Calculated properties

DFT (PBEsol) gives rhombohedral lanthanum aluminum oxide (applied [1-100]–[11-20] shear of +0.75%) a one-third of the trace of the high-frequency dielectric tensor of 4.780 and an orientationally averaged refractive index in the long-wavelength limit of 2.186. In the lab, unstrained LaAlO3 (R-3c) shows a refractive index of 2 (single crystal, at 611 nm). In the lab, unstrained LaAlO3 (perovskite, R-3c) shows an electronic permittivity of 4.51 (single crystal, FTIR reflectivity with factorized TO-LO fit).
DFT (r2SCAN) gives L12 AgCu3 (in the PdCu3 lattice) an electronic density of states near the Fermi level (within about 0.2 eV) of 0.315 states/eV per atom.